crystal	symmetry	system	experiment	method	remark	result
B2AsSb	P3m1	-1.6% biaxial strain in the (0001) plane	-	PBE	-	perpendicular strain ε$_⊥$ along the (0001) normal 0.272 %
Sc$_2$SeTe$_2$	R-3m, No. 166	-	-	LDA	-	volume 25 Å³/atom
silicon dioxide	Pna2$_1$, No. 33	under biaxial strain of +3% in the (001) plane	-	vdW-DF2	-	hole effective mass (harmonic mean over directions) 2.598 mₑ; strain energy E$_s$ 5.622 meV atom⁻¹; direction-averaged in-plane stress σ$_{ip}$ (positive for tension) 2.039 GPa
In$_2$AlN$_2$As	P3m1, No. 156	-	-	PBE	-	D(E) averaged from about 0.2 eV below to about 0.2 eV above E$_F$ 0.208 states/eV per atom
WZ indium(III) phosphide	-	-	InP (P63mc): band gap 1.42 eV (nanostructure, 300 K, photoluminescence)	HSE06@PBE	-	computed direct band gap 1.418 eV
NaMn$_3$Fe$_2$O$_8$	R3m, No. 160	-	-	PBE+U	-	highest spin magnetic moment among all atomic sites 4.300 μ_B
beryllium	P6$_3$/mmc, No. 194	-	volume 8.11 Å³/atom (diffraction)	PBE	-	volume 8 Å³/atom
ordered Sn$_{0.5}$Ge$_{1.5}$SiN$_4$	Pm, No. 6	[001]–[010] shear strain: +1.5%	-	HSE06@PBE	-	computed direct band gap 3.475 eV
CsCl-type cesium bromide	-	under biaxial strain of +2.4% in the (110) plane	unstrained CsBr (Pm-3m): band gap 7.3 eV	GLLB-SC	-	computed electronic band gap 8.2 eV
ordered Cd$_{0.75}$Zn$_{0.25}$Se	P3m1, No. 156	[11-20]–[1-100] shear strain: +4.5%	-	WC	-	hole effective mass (harmonic mean over directions) 0.190 mₑ; strain energy E$_s$ 2.341 meV atom⁻¹; shear component of the stress tensor 0.628 GPa
NiSnI6	R3	-	-	LDA (VWN)	-	highest spin magnetic moment among all atomic sites 1.154 μ_B
WMo	Cmmm	+1.5% uniaxial strain along [001]	-	EAM (force field)	without LO-TO splitting	highest phonon wavenumber at q = 0 (without LO–TO splitting) 259 cm^-1
BAlP$_2$	P-4m2, No. 115	[110]–[001] shear strain: +1.5%	-	PBEsol	-	frequency of the lowest Γ-point optical mode (negative values denote imaginary frequencies) 178.3 cm^-1
MnFePd$_3$Ni$_3$	Pmm2, No. 25	uniaxially strained by +2.4% along [001], zero transverse strain	-	PET-OMat-S (machine-learned potential)	-	strain energy E$_s$ 4.939 meV atom⁻¹; uniaxial normal stress (compression negative) 4.940 GPa
Ca4Bi2PN	Amm2	-	-	PBE	-	ΔH$_f$ -0.8 eV/atom
V$_6$AlSiC$_4$	P-6m2, No. 187	-	-	PET-OMat-S (machine-learned potential)	-	C44 165.6 GPa
rock-salt magnesium telluride	-	ε_[111] = +2%, uniaxial	-	r2SCAN+D3(BJ)+SOC	-	strain energy E$_s$ 2.723 meV atom⁻¹; uniaxial normal stress (compression negative) 1.700 GPa
cubic aluminum trifluoride	-	-	-	PET-OMAD-S (machine-learned potential)	-	polycrystalline longitudinal elastic wave velocity v$_l$ 8.750 km s⁻¹; transverse elastic wave velocity in the polycrystal 5.030 km s⁻¹; Debye temperature from elastic wave velocities 730.6 K
Sr2SnRuO6	I4/m	-	-	WC	-	D(E) averaged from about 0.2 eV below to about 0.2 eV above E$_F$ 0.494 states/eV per atom; near-E$_F$ spin polarization -99.73 %; highest spin magnetic moment among all atomic sites 1.223 μ_B
CuSiSb2	P4/mmm	at 4 GPa	-	rSCAN	-	D(E) averaged from about 0.2 eV below to about 0.2 eV above E$_F$ 0.463 states/eV per atom
cubic perovskite lanthanum orthoferrite	-	-	LaFeO3 (Pnma): ordered moment 4 μB (for Fe, 290 K, neutron powder diffraction)	WC	doubtful	highest spin magnetic moment among all atomic sites 2.674 μ_B
Ru$_2$PS	Pmm2, No. 25	-	-	SevenNet-0 (machine-learned potential)	doubtful: it relaxed to a cell whose proportions differ from the given one's by over 8%; without LO-TO splitting	highest phonon wavenumber at q = 0 (without LO–TO splitting) 399 cm^-1
AuCu3Sn4	P2/m	+1.5% biaxial strain in the (001) plane, other dimensions held	-	WC	-	D(E) averaged from about 0.2 eV below to about 0.2 eV above E$_F$ 0.334 states/eV per atom
ordered Ba$_{0.5}$Sr$_{0.5}$RuO$_3$	Amm2, No. 38	ε_[100] = +3%, uniaxial	-	MACE-MPA-0 (machine-learned potential)	-	volume 13 Å³/atom
Ba$_3$WSe$_6$	Fm-3m, No. 225	-	-	PET-MAD-S 1.6 (machine-learned potential)	-	frequency of the lowest Γ-point optical mode (negative values denote imaginary frequencies) -75.67 cm^-1
PtPd$_2$NiSi$_4$	Pm, No. 6	under 4.5 GPa pressure	-	PBEsol	-	longest Pd–neighbour distance in the first coordination sphere 2.820 Å; (V − V$_0$)/V$_0$ -2.347 %
VTiCN	Cm, No. 8	-	-	MACE-MPA-0 (machine-learned potential)	-	ΔH$_f$ -1.1 eV/atom
titanium monosilicide	Cmmm, No. 65	uniaxially strained by -3.6% along [001], zero transverse strain	-	WC	-	D(E) averaged from about 0.2 eV below to about 0.2 eV above E$_F$ 0.564 states/eV per atom; ⟨v$_F$⟩ 4.638 10⁵ m/s
TiRuIrAl	P4mm, No. 99	-	-	r2SCAN	-	volume 14 Å³/atom
SbNb$_2$AsO$_{10}$	Pm, No. 6	cell parameters taken from SbNb$_2$VO$_{10}$	-	r2SCAN	doubtful	D(E) averaged from about 0.4 eV below to about 0.4 eV above E$_F$ 0.056 states/eV per atom
Ta2WMoS8	Cm	+1.5% shear strain between [010] and [100]	-	PBE+D3(BJ)	-	average nearest-neighbour interatomic distance 2.420 Å; shortest bond length from W to its first coordination sphere 2.416 Å; longest W–neighbour distance in the first coordination sphere 2.423 Å
LiAuTa$_2$O$_6$	R3, No. 146	cell parameters taken from LiAgTa$_2$O$_6$	-	WC	-	CBM effective mass 1.52 mₑ